With DFT (r2SCAN), we obtain for a Sn dopant on a Sb site in Cs2Ba3Cu2Sb2S10 in #2 (1/4 substitution) a computed largest energy gap near the Fermi level of 1.491 eV and a computed electronic gap between occupied and empty levels of 0.057 eV.
With SCAN, we obtain for an Al dopant on a Hg site in RbHgSbSe3 in #14 (1/4 substitution) (remark: doubtful: the k-mesh, or the interpolation on it, may be too coarse) a computed largest energy gap near the Fermi level of 0.720 eV. Experiment gives undoped RbHgSbSe3 (P21/c) an optical gap of 1.7 eV (roughly, at an unstated temperature, by diffuse reflectance).